DFT results

r²SCAN run on Ta₂LaO₆ (space group C2/m, No. 12) finished: ΔR between polarizations at 633 nm = 16 points, ⟨ε_2^inter⟩ (λ = 800–2500 nm) = 0.9, mean absorption cross section per unit volume of a small sphere in water at wavelengths from 700 to 1350 nm = 17.8 μm² per μm³, mean absorption cross section per unit volume of a small sphere in water at wavelengths from 400 to 700 nm = 5.9 μm² per μm³
r²SCAN+rVV10 run on CuIn3P2Se2 (space group P-4m2) finished: bulk elastic modulus = 67 GPa
r²SCAN run on CdAlBiTe (space group R3m) finished: mass per unit volume = 5.90 g cm⁻³, signed distance to the hull of all other phases (positive above) = 2 meV/atom, atomisation energy per atom = 2.59 eV atom⁻¹
r²SCAN run on ZrHfO (space group P2₁/c, No. 14), (102) facet finished: E_surf = 1.99 J/m2
r²SCAN run on Ag2S3 (space group Fdd2) finished: calculated E_gap = 1.24 eV
r²SCAN+U run on SrZnVP₂O₈ (space group P1̄, No. 2), (1̄11) facet finished: E_surf = 0.63 J/m2
HSE run on GaKPH (space group P3m1, No. 156) finished: calculated E_gap = 2.84 eV
r²SCAN run on LiMgGe (space group Pmmn) finished: formation energy from the elements = -0.34 eV atom⁻¹
r²SCAN run on Ti₃ScN₄ (space group Cmmm, No. 65) finished: formation energy from the elements = -1.99 eV atom⁻¹
optB86b-vdW run on TaLi₂N₂F (space group P3̄m1, No. 164) finished: net magnetic moment μ = 0.00 μB per atom
r²SCAN run on InZnAsTe (space group R3m, No. 160) finished: electron-phonon coupling strength calculated with r2SCAN at a hole concentration of 0.1 per atom = 0.28, r2SCAN logarithmically averaged phonon energy ħω_log at a doping of 0.1 holes per atom = 10.9 meV, anisotropic T_c at a doping of 0.1 holes per atom (r2SCAN) = 0.0 K, superconducting T_c at 0.1 holes/atom (r2SCAN) = 0.0 K
r²SCAN run on Sr₅Si₂P (space group I4/mcm, No. 140) (remark: the magnetic order is undecided) finished: maximum atomic magnetic moment μ_max = 0.05 μ_B, μ_0M = 0.05 T, magnitude of the spin polarisation P at the Fermi energy = 22 %
G0W0 from r²SCAN run on MgAl2Te2S2 (space group R-3m) finished: G0W0 onset of fast impact ionisation for electrons = 7.08 eV, calculated G₀W₀ bandgap E_g entering the impact ionisation rates = 3.70 eV, G0W0 onset energy for rapid impact ionization by hot holes = 10.5 eV, G0W0 quasiparticle lifetime of electrons 15 eV above the conduction band minimum = 0.59 fs
r²SCAN+U run on WMn₃O₆ (space group R3̄, No. 148) finished: mean free path at which the normalized cumulative κ_ph reaches 0.5 at room temperature in r²SCAN+U BTE calculations = 14.8 nm, four-phonon contribution to the total scattering rate of heat-carrying phonons at room temperature (BTE, r2SCAN+U) = 12.2 %, κ_L/κ_L,bulk for 50 nm grains at room temperature (r2SCAN+U) = 79.7 %
perturbation theory (r²SCAN) run on HgCu₂SiTe₃S (space group Cm, No. 8) finished: ε_∞ (AMSET input) = 12.4
r²SCAN run on CdSr₃O₄ (space group Pm3̄m, No. 221), (310) facet finished: E_surf = 0.81 J/m2
r²SCAN run on MnCo3Ge2 (space group P-3m1) finished: modulus of elasticity in shear = 88 GPa, Young's modulus (Y) = 228 GPa
r²SCAN run on BaPt (space group P63/mmc) finished: volume per atom = 30.5 Å^3/atom; vs observed: volume = 30.01 Å³/atom (293 K, diffraction)
r²SCAN run on Cu₄Rh (space group R3̄m, No. 166), (011̄2) facet finished: E_surf = 1.79 J/m2
BSE on r²SCAN run on KSbS₂ (space group C2/c, No. 15) finished: sulfur K-edge XANES linear dichroic signal = 0.19 Mb, BSE core-exciton binding energy of the first S K-edge peak = 0.7 eV
TASK run on MgCaBaP₂ (space group Cmc2₁, No. 36) finished: calculated E_g,dir^TASK − E_g,fund^TASK = 0.16 eV
AMSET without the carriers' screening of phonons (r²SCAN's bands fitted to HSE06's, with spin-orbit coupling) run on In₅CsS₈ (space group C2/m, No. 12) finished: μ_e (AMSET, 600 K) = 30 cm² V⁻¹ s⁻¹, peak n-type thermoelectric power factor S²σ at 600 K from AMSET = 3.5 μW/(cm K²), S (AMSET, n_e = 10¹⁹ cm⁻³, T = 600 K) = -225 μV/K, maximum n-type thermoelectric figure of merit at 600 K for an assumed κ_L = 0.14, μ_e (AMSET, 600 K, second-best axis) = 35 cm² V⁻¹ s⁻¹, polar optical phonon scattering rate of electrons in the pure crystal at 600 K = 215.0 per ps
r²SCAN run on NiY₂Ge (space group P2₁/m, No. 11) finished: mass per unit volume = 5.90 g cm⁻³, signed distance to the hull of all other phases (positive above) = 35 meV/atom, atomisation energy per atom = 4.92 eV atom⁻¹, N(E_F) = 0.26 per eV per atom
r²SCAN run on AlMnHo (space group Imma, No. 74) (remark: 4f moments left out) finished: maximum atomic magnetic moment μ_max = 3.76 μ_B, μ_0M = 0.00 T, magnitude of the spin polarisation P at the Fermi energy = 0.00 %, energy of the lowest non-ferromagnetic order relative to the ferromagnetic state = -60 meV per magnetic atom
r²SCAN run on Ni₂Hf₂P₃ (space group C2/m, No. 12), (203̄) facet, non-spin-polarized finished: E_surf = 1.26 J/m2
r²SCAN run on Zr3Fe4Si4 (space group Immm) finished: middle principal plasma frequency normalised by the highest = 0.81, solar-weighted absorptance of a planar surface = 47 %, light transmittance τ_v of a layer of thickness 10 nm under daylight illumination = 24 %, −ε′/ε″ (633 nm) = 0.00, reflectance (633 nm) = 52 %, ΔR between polarizations at 633 nm = 1 points
r²SCAN run on LaCuTe2 (space group R-3m) finished: mass per unit volume = 4.63 g cm⁻³, signed distance to the hull of all other phases (positive above) = 246 meV/atom, atomisation energy per atom = 4.06 eV atom⁻¹
r²SCAN run on Ga₄HgAs₄S (space group R3m, No. 160) finished: mass per unit volume = 5.78 g cm⁻³, signed distance to the hull of all other phases (positive above) = 13 meV/atom, atomisation energy per atom = 3.05 eV atom⁻¹
HSE run on TeSe (space group P1, No. 1) finished: calculated E_gap = 0.70 eV; vs observed: Se0.5Te0.5 (alloy, P3121): optical gap = 0.75 eV (approximate, nominal composition, optical absorption)
r²SCAN run on ordered InAs₀.₅P₀.₅ (space group P4̄m2, No. 115) finished: volume per atom = 27.1 Å^3/atom
r²SCAN run on GaCa₃N₃ (space group P6₃/m, No. 176) finished: wavenumber of the softest optical phonon = 135 cm-1, negative-permittivity bandwidth in the 770–1250 cm⁻¹ range = 0 cm-1
r²SCAN, with independent particles run on Cu₃Li₂Ge (space group R3̄m, No. 166) finished: thin-film extinction coefficient (k) at λ = 248 nm = 1.95, film refractive index at 248 nm = 1.24